Simulation summary

According to r2SCAN meta-GGA, Li2TaSbO6 (R-3, no. 148) has an E_f of -2.38 eV/atom.
According to LAK, FeCo2NiB2 (Cm, no. 8) (under biaxial strain of +2% in the (010) plane) (remark: doubtful: the average over energy may be far from the value at the Fermi level itself, and can even change the other way) has an average DOS within approximately ±0.2 eV of the Fermi level of 0.532 states/eV per atom.
According to PET-OMat-S (machine-learned potential), Ti2VPt (Fm-3m, no. 225) has a vL (polycrystal) of 4.884 km/s, a vt (polycrystal) of 2.341 km/s and a θD^el of 316.5 K.
At the rSCAN level, hexagonal MoP shows a V/N of 14.4 A^3/atom. Measurements on MoP (P-6m2) find a volume of 14.35 Å³/atom (diffraction).
According to DFT-LDA, Te-I (remark: doubtful) has a shear modulus (VRH average) of 27.47 GPa, a polycrystalline Young's modulus (Hill) of 68.41 GPa, a C11 of 68.76 GPa, a C12 of 16.53 GPa, a C13 of 39.86 GPa and a C33 of 92.44 GPa. As measured, it has a shear modulus of 16.7 GPa (polycrystal, 298 K), a Young's modulus of 41 GPa, a C11 of 32.57 GPa (single crystal), a C12 of 8 GPa, a C13 of 24.9 GPa (trigonal, single crystal, 298 K) and a C33 of 72 GPa.
At the GGA-PBEsol level, RuWCN (Pmm2, no. 25) shows a net magnetization of 0.07 μB per atom.
At the r2SCAN meta-GGA level, Sr2PdO3 (Immm, no. 71) (under biaxial strain of +1.2% in the (001) plane) shows a strain energy of 2.918 meV atom⁻¹ and a mean in-plane normal stress in the tension-positive convention of 2.727 GPa.
At the mBJ level, Mg4ZnCdO6 (Pm, no. 6) shows an average electron effective mass of 0.39 m0.
At the GGA-PBEsol level, TiGe3O8 (C2/m, no. 12) (under biaxial strain of -1% in the (010) plane) shows a mh* (harmonic average over directions) of 1.392 m0, a strain energy of 2.527 meV atom⁻¹ and a mean in-plane normal stress in the tension-positive convention of -3.827 GPa.
According to rev-vdW-DF2, Sc2Ge2Te5 (P-3m1, no. 164) has an a of 4.168 angstrom, a c of 17.08 angstrom, a mass per unit volume of 5.643 g/cc and an average nearest-neighbour interatomic distance of 2.911 angstrom.
At the GGA-PBE level, Pr5Mn19B2C4 (P6/mmm, no. 191) shows an a of 5.234 angstrom and a c of 16.63 angstrom.
According to GGA-PBE, ZnLa4HgSe8 (I-4) has a V/N of 32.4 A^3/atom.
According to PET-MAD-S 1.6 (machine-learned potential), TiNiSi2 (P4/mmm) (+2.4% uniaxial strain along [001]) has a strain energy of 4.877 meV atom⁻¹ and a longitudinal stress in uniaxial tension (+) or compression (−) of 5.367 GPa.
According to AM05, defect chalcopyrite ZnGa2S4 (under biaxial strain of -2% in the (001) plane) has an average electron effective mass of 0.23 m0.
At the DFT-LDA level, CuAu-ordered Ga2SbAs shows a V/N of 25.2 A^3/atom.
At the GGA-PBE level, beta-PbO2 (P4_2/mnm, no. 136) (remark: without LO-TO splitting) shows a highest phonon wavenumber at q = 0 (without LO–TO splitting) of 579 cm⁻¹. Experiment gives PbO2 (P42/mnm) a highest zone-centre phonon of 653 cm⁻¹ (Raman).
According to GGA-PBEsol, Zr3Ti4N7 (C2/m, no. 12) has an E_f of -1.87 eV/atom.
According to DFT-LDA, Mn2Co4GeSb (R-3m, no. 166) (under biaxial strain of -3% in the (0001) plane) has an a of 3.927 angstrom, a c of 20.48 angstrom, a mass per unit volume of 9.835 g/cc, an average nearest-neighbour interatomic distance of 2.404 angstrom, a minimum distance from Ge to its nearest neighbors of 2.394 angstrom and a longest Ge–neighbour distance in the first coordination sphere of 2.400 angstrom.
According to GGA-PBEsol, epsilon-FeSi (P213) (remark: doubtful: the gap is so narrow that the bands may be crossed or inverted) has a calculated Eg of 0.13 eV. When it is measured, the band gap is 0.07 eV (cubic B20, single crystal, infrared reflectivity).
At the r2SCAN meta-GGA level, an isolated sheet of WS2 (+0.5% uniaxial strain along the shortest lattice vector) shows an average nearest-neighbour interatomic distance of 2.408 angstrom, a vertical height h between the lowest and highest atoms of 3.114 angstrom, a minimum distance from W to its nearest neighbors of 2.408 angstrom, a longest W–neighbour distance in the first coordination sphere of 2.412 angstrom and an in-plane transverse strain of -0.117 %.
At the GGA-PBEsol level, half-Heusler IrMnSb (under biaxial strain of +0.75% in the (111) plane) shows an average DOS within approximately ±0.2 eV of the Fermi level of 0.448 states/eV per atom, an average band velocity magnitude at EF of 4.201 10⁵ m/s, a DOS spin polarization near EF of 61.30 %, a largest local magnetic moment (spin contribution) of 3.220 μ_B, a strain energy of 1.423 meV atom⁻¹ and a mean in-plane normal stress in the tension-positive convention of 1.632 GPa.
According to PET-OMat-S (machine-learned potential), SnGe3 (P6_3mc, no. 186) (under uniaxial strain of -3% in the [0001] direction) has a V/N of 26.6 A^3/atom.
According to GGA-PBEsol, Zr3CN2 (P-3m1, no. 164) (under uniaxial strain of +1.5% in the [1-100] direction) has a V/N of 12.2 A^3/atom.
At the GGA-PBEsol level, AlCu (P2_1/m, no. 11) (under biaxial strain of -2% in the (010) plane) shows an a of 6.076 angstrom, a unit-cell edge length b of 2.745 angstrom, a c of 6.626 angstrom, a mass per unit volume of 5.713 g/cc, an average nearest-neighbour interatomic distance of 2.475 angstrom and a minimum distance from Al to its nearest neighbors of 2.470 angstrom. In the lab, unstrained AlCu (η, C2/m) shows a density of 5.31 g/cm³.